Computed values

ScNbSe6, sheet / DFT-PBEsol / unit-cell parameter a: 3.495 angstrom / length of lattice vector b: 5.224 angstrom / mean distance to the closest neighbouring atom: 2.547 angstrom / thickness excluding van der Waals radii: 6.493 angstrom / Sc–neighbour distance averaged over the 8 closest atoms: 2.750 angstrom
Zr₄WC₅ (space group R-3m) / DFT-PBE / unit-cell parameter a: 3.274 angstrom / cell length c: 40.16 angstrom
PdNiSi (space group P31m) / DFT-PBE / unit-cell parameter a: 6.130 angstrom / cell length c: 3.534 angstrom
Ni₅AuZn₆ (space group Pmmm), palladium substitutional on nickel (next to 4 Ni and 8 Zn), 1 of 10 replaced / DFT-PBEsol / unit-cell parameter a: 3.403 angstrom / length of lattice vector b: 5.381 angstrom / cell length c: 8.074 angstrom / average bond length at the dopant site (12 nearest neighbors): 2.610 angstrom / relative change in volume per atom: 1.709 %
CuBiOTe (space group P4/nmm) / DFT-PBEsol / unit-cell parameter a: 4.000 angstrom / cell length c: 9.518 angstrom / crystallographic density Dx: 9.075 g/cm3 / mean distance to the closest neighbouring atom: 2.486 angstrom / closest atom–atom distance: 2.345 angstrom [experiment: a = 4.04, c = 9.52 Å (powder)]
ordered In₀.₇₅Ga₀.₂₅N (space group P3m1) / DFT-PBE / unit-cell parameter a: 3.494 angstrom / cell length c: 11.38 angstrom
Pb2CdS2Se (space group P3m1) / DFT-PBE / unit-cell parameter a: 4.176 angstrom / cell length c: 10.21 angstrom
In₂GaAl₃N₆ (space group P31m) / DFT-PBE / unit-cell parameter a: 5.690 angstrom / cell length c: 5.359 angstrom / crystallographic density Dx: 5.132 g/cm3 / mean distance to the closest neighbouring atom: 1.952 angstrom / N–neighbour distance averaged over the 4 closest atoms: 2.015 angstrom
β-SrSi₂ (space group I4₁/amd) / DFT-PBEsol / unit-cell parameter a: 4.397 angstrom / cell length c: 13.75 angstrom / crystallographic density Dx: 3.592 g/cm3 / mean distance to the closest neighbouring atom: 2.604 angstrom / closest atom–atom distance: 2.323 angstrom [experiment: a = 4.438, c = 13.83 Å (α-ThSi2 type, high-pressure high-temperature synthesised form, X-ray diffraction), density = 3.51 g/cm³ (α-ThSi2 type, high-pressure high-temperature synthesised form, X-ray diffraction)]
Hf₃ZnN (space group Cmcm) / DFT-r2SCAN / unit-cell parameter a: 3.314 angstrom / length of lattice vector b: 11.22 angstrom / cell length c: 8.769 angstrom
CoNi₂Si₆ (space group P-3m1) / DFT-PBE / unit-cell parameter a: 3.820 angstrom / cell length c: 9.333 angstrom / crystallographic density Dx: 4.854 g/cm3 / mean distance to the closest neighbouring atom: 2.314 angstrom / closest atom–atom distance: 2.286 angstrom
HfSi₅C₄Ge₂ (space group Pmm2) / DFT-PBE / unit-cell parameter a: 3.381 angstrom / length of lattice vector b: 3.393 angstrom / cell length c: 15.11 angstrom
ordered ZrGe₀.₅Si₀.₅O₄ (space group I-4), lanthanum substitutional on zirconium (site 2 of 2), 1 of 4 replaced / DFT (LDA) / unit-cell parameter a: 4.837 angstrom / cell length c: 10.68 angstrom / average bond length at the dopant site (8 nearest neighbors): 2.396 angstrom / relative change in volume per atom: 5.558 %
Zr5Al2C3 (space group R-3m), B substituting for C (site 1 of 2), 1 in 9 / DFT-r2SCAN / unit-cell parameter a: 3.340 angstrom / cell length c: 51.90 angstrom / average bond length at the dopant site (6 nearest neighbors): 2.368 angstrom / relative change in volume per atom: 0.939 %
PbGeSi₁₀ (space group P1) / DFT-PBEsol (remark: doubtful: the k-mesh, or the interpolation on it, may be too coarse) / unit-cell parameter a: 3.927 angstrom / length of lattice vector b: 7.872 angstrom / cell length c: 8.805 angstrom / Pb–neighbour distance averaged over the 4 closest atoms: 2.582 angstrom
WSSe (space group R3m) / PBE+D3(BJ) / unit-cell parameter a: 3.219 angstrom / cell length c: 18.56 angstrom / crystallographic density Dx: 8.822 g/cm3 / mean distance to the closest neighbouring atom: 2.451 angstrom / average layer spacing d_avg: 6.185 angstrom
Janus SnSSe / PBE+D3(BJ) / unit-cell parameter a: 3.754 angstrom / cell length c: 5.905 angstrom
Se (space group C2), under +2% of biaxial strain in the (11-20) plane / DFT-PBEsol / unit-cell parameter a: 7.172 angstrom / length of lattice vector b: 3.944 angstrom / cell length c: 5.238 angstrom
BiInTe3 (space group C2/m) / PBE+D3(BJ) / unit-cell parameter a: 19.93 angstrom / length of lattice vector b: 4.338 angstrom / cell length c: 7.473 angstrom / crystallographic density Dx: 7.320 g/cm3 / mean distance to the closest neighbouring atom: 3.006 angstrom / interaxial angle β in the conventional cell: 97.18 degrees
Mg₆SeTe₅ (space group P3m1), bismuth substitutional on tellurium (site 2 of 5), 20% Bi doping / DFT-PBE / unit-cell parameter a: 4.493 angstrom / cell length c: 23.00 angstrom / average bond length at the dopant site (4 nearest neighbors): 2.966 angstrom / relative change in volume per atom: 1.141 %
Ge₂Si₂C (space group Cm), bismuth substitutional on germanium (next to 4 Ge), 1 of 12 replaced / DFT-PBE / unit-cell parameter a: 6.342 angstrom / length of lattice vector b: 3.657 angstrom / cell length c: 15.67 angstrom / average bond length at the dopant site (4 nearest neighbors): 2.675 angstrom / relative change in volume per atom: 2.259 %
AlSc4N5 (space group I4/m) / DFT-PBEsol / unit-cell parameter a: 6.939 angstrom / cell length c: 4.422 angstrom
PtSeTe (space group P3m1) / PBE+D3(BJ) / unit-cell parameter a: 3.925 angstrom / cell length c: 4.906 angstrom / crystallographic density Dx: 10.19 g/cm3 / mean distance to the closest neighbouring atom: 2.611 angstrom / average layer spacing d_avg: 4.906 angstrom
Ag₂MgGeS₄ (space group Ama2) / DFT-PBEsol / unit-cell parameter a: 8.041 angstrom / length of lattice vector b: 7.972 angstrom / cell length c: 10.88 angstrom / crystallographic density Dx: 4.201 g/cm3 / mean distance to the closest neighbouring atom: 2.321 angstrom / S–neighbour distance averaged over the 4 closest atoms: 2.425 angstrom